DFT results

C4H7I2NTe2 (Cc) (uniaxial strain ε = +3.6% along [001]) was studied in hybrid DFT (HSE06), where its volume equals 20 Å³/atom. Within hybrid DFT (HSE06), Ti6AlGa2N3 (C2/m) is found to have a volume of 13 Å³/atom. Sn4Si9C (Cm) (uniaxial strain ε = +1.6% along [001]) was studied in hybrid DFT (HSE06), where its volume equals 22 Å³/atom. Zr2MnIr2ZnAl2 (Fmm2) was studied in GAM, where its volume equals 16 Å³/atom. Ba2OsP2 (I4/mmm) (under 1 GPa) was studied in TM, where its volume equals 29 Å³/atom. Within MEAM (force field), L12 PdCu3 (Pm-3m) (-1% uniaxial strain along [111]) is found to have a volume of 12 Å³/atom. In the lab, unstrained PdCu3 (Pm-3m) shows a volume of 12.56 Å³/atom (diffraction). Within DFT (PBEsol), cubic perovskite LaCuO3 (under 8 GPa) is found to have a volume of 11 Å³/atom. Experimentally, LaCuO3 (P4/mmm) at ambient pressure has a volume of 11.59 Å³/atom (diffraction). C10H8As3O6V (C2) was studied in r²SCAN+D3(BJ), where its volume equals 13 Å³/atom. Within r²SCAN+D3(BJ), C3S8 (P-1) is found to have a volume of 21 Å³/atom. In experiments on it, the volume is 20.98 Å³/atom (diffraction). SnTe2 (P63mc) was studied in rev-vdW-DF2, where its volume equals 31 Å³/atom. Co3Ni2Si5 (P4/mmm) was studied in DFT (PBEsol), where its volume equals 11 Å³/atom. PdHgIn4 (R-3m) was studied in DFT (PBEsol), where its volume equals 24 Å³/atom. Within DFT (PBEsol), Li2MgBr4 (Cmmm) (+0.8% uniaxial strain along [010]) is found to have a volume of 23 Å³/atom. Hf3TiO8 (R-3m) (under 12 GPa) was studied in DFT (r2SCAN), where its volume equals 10 Å³/atom. Sr2CuInO3S (P4/nmm) was studied in DFT (r2SCAN), where its volume equals 16 Å³/atom. Within DFT (PBEsol), Ni3Sn (P63/mmc) is found to have a volume of 12 Å³/atom. As measured, it has a volume of 12.89 Å³/atom (diffraction). CuMn2IO6 (R3) was studied in DFT (r2SCAN), where its volume equals 11 Å³/atom. Within MACE-MPA-0+D3(BJ) (machine-learned potential), AgSbO2 (Pma2) is found to have a volume of 16 Å³/atom. Within rVV10, FePb4 (P4/mcc) is found to have a volume of 28 Å³/atom. NiTaNb2W4 (C2/m) (biaxially strained by -2% in the (001) plane) was studied in DFT (r2SCAN), where its volume equals 16 Å³/atom. CaZnCdWO6 (R3) was studied in DFT (r2SCAN), where its volume equals 13 Å³/atom. Within EAM (force field), Fe4CoNi15 (P4/mmm) (under 12 GPa) is found to have a volume of 10 Å³/atom. Within r²SCAN+D3(BJ)-ATM, C18H8N4O2 (C2/m) (uniaxial strain ε = +2% along [100]) is found to have a volume of 10 Å³/atom. In experiments on unstrained C18H8N4O2 (C2/m), the volume is 10.04 Å³/atom (296 K, diffraction). V7Ru (Im-3m) was studied in hybrid DFT (HSE06), where its volume equals 13 Å³/atom.